Computed values

[r2SCAN] Cr4RuRh (space group F-43m, #216): net magnetization = 0.00 μ_B/atom
[r2SCAN] Ni3MoTe4 (space group P-43m): net magnetization = 0.21 μ_B/atom
[r2SCAN+U] wolframite-type FeNbO4: net magnetization = 0.00 μ_B/atom
[r2SCAN] CrNi2Pd6 (space group Fmmm, #69): net magnetization = 0.07 μ_B/atom
[r2SCAN] BaSr2BiO6 (space group P21/c, #14): net magnetization = 0.10 μ_B/atom
[r2SCAN] V5Fe6Ga (space group Immm): net magnetization = 0.51 μ_B/atom
[r2SCAN] EuRuGeSi (space group P21/m, #11): net magnetization = 0.00 μ_B/atom
[r2SCAN] TiFePt3 (space group C2/c): net magnetization = 0.67 μ_B/atom
[r2SCAN] La2TiCo16 (space group R3m, #160): net magnetization = 1.31 μ_B/atom
[r2SCAN] Sc6ZnIn5 (space group Cmmm, #65): net magnetization = 0.00 μ_B/atom
[r2SCAN+rVV10] Sr5Sb3O (space group I4/mcm, #140): net magnetization = 0.00 μ_B/atom
[r2SCAN] Co2AuSe4 (space group Fd-3m, #227): net magnetization = 0.00 μ_B/atom
[r2SCAN] Ca2Al3Si3O13 (space group P21/m): net magnetization = 0.05 μ_B/atom
[r2SCAN] W2Cr3B4 (space group P21/c, #14): net magnetization = 0.00 μ_B/atom
[r2SCAN] Li4CuAl3O8 (space group R-3m, #166): net magnetization = 0.00 μ_B/atom
[r2SCAN+U] BaCaVO(PO4)2 (space group P21/c): net magnetization = 0.07 μ_B/atom
[r2SCAN+U] Bi2Cu5B4O14 (space group P-1): net magnetization = 0.04 μ_B/atom
[r2SCAN] TiMnAl6 (space group P4/mmm): net magnetization = 0.00 μ_B/atom
[r2SCAN+U] Cr4OF11 (space group P-1): net magnetization = 0.69 μ_B/atom
[r2SCAN] Cr2TiSe4 (space group C2/m, #12): net magnetization = 1.14 μ_B/atom
[r2SCAN+U+rVV10] KLiWBr6 (space group P-31c, #163): net magnetization = 0.22 μ_B/atom
[r2SCAN] Ba2Sr5Zn (space group Pbam): net magnetization = 0.10 μ_B/atom
[r2SCAN+U+rVV10] Mn2PtI8 (space group C2/m, #12): net magnetization = 0.00 μ_B/atom
[r2SCAN] L21 Rh2MnPb: net magnetization = 1.26 μ_B/atom; vs experiment: net moment = 1.03 μB/atom